Calculations on ordered Sc0.5Al0.5BN2 (Pm) (-2% uniaxial strain along [001]) with GGA-PBEsol yield a mean atomic volume of 8.4 Å³/atom.

Experiment gives MgO (Fm-3m) a volume of 9.33 Å³/atom (298 K, diffraction). Calculations on MgO (magnesium monoxide) (P4/nmm) with LDA yield a mean atomic volume of 15.1 Å³/atom.

With SevenNet-l3i5 (machine-learned potential), we obtain for La3AlO6 (Pm) a mean atomic volume of 14.9 Å³/atom.

Calculations on In3GaSb4 (Cm) (-1% biaxial strain in the (001) plane) with MACE-MPA-0 (machine-learned potential) yield a mean atomic volume of 34.1 Å³/atom.